First-principles data

Q: What does r2SCAN+D3(BJ) give for C6H16ClN in P31c (remark: doubtful: two programs disagree under rVV10)?
A: The lattice constant c is 6.916 Å.
In experiments on it, a = 8.254, c = 6.996 Å (120 K, diffraction).

Q: What does DFT-r2SCAN give for MnPdN2 in I-42d (uniaxial strain ε = -1.2% along [100])?
A: The lattice constant c is 8.491 Å, the density is 7.088 g/cm³, the mean distance to the nearest neighbour is 1.852 Å, the shortest distance from N to its first shell of neighbours is 1.766 Å, the longest distance from N to its first shell of neighbours is 1.779 Å and the mean transverse strain is 0.593 %.

Q: What does DFT-HSE06 give for chalcopyrite CuAlSe2 in I-42d (-1.5% biaxial strain in the (100) plane)?
A: The lattice constant c is 10.87 Å, the density is 4.780 g/cm³, the mean distance to the nearest neighbour is 2.401 Å, the shortest distance from Al to its first shell of neighbours is 2.389 Å, the longest distance from Al to its first shell of neighbours is 2.391 Å and the strain normal to the (100) plane is 1.727 %.
In experiments on unstrained CuAlSe2 (chalcopyrite, I-42d), a = 5.6, c = 10.91 Å and the density is 4.7 g/cm³.

Q: What does DFT-r2SCAN give for LaCuPb in P63mc (+0.75% biaxial strain in the (10-10) plane)?
A: The lattice constant c is 8.049 Å, the density is 8.826 g/cm³, the mean distance to the nearest neighbour is 2.885 Å, the shortest distance from Cu to its first shell of neighbours is 2.762 Å, the longest distance from Cu to its first shell of neighbours is 3.453 Å and the strain normal to the (10-10) plane is -0.558 %.